HSE06 hybrid DFT run on GaNiAgSc [F-43m] finished: mean density of states in a window of roughly ±0.2 eV centred on EF = 0.397 states/eV per atom, ⟨vF⟩ = 6.147 10⁵ m/s
r2SCAN meta-GGA run on L10 PtNi [P4/mmm] finished: mean density of states in a window of roughly ±0.2 eV centred on EF = 1.090 states/eV per atom, ⟨vF⟩ = 3.940 10⁵ m/s, spin polarization around the Fermi energy = -65.43 %, maximum local spin moment = 0.883 Bohr magnetons; vs measured: Ni0.5Pt0.5 (alloy, Fm-3m): ordered moment 0.28 μB (for Ni, magnetic diffuse neutron scattering)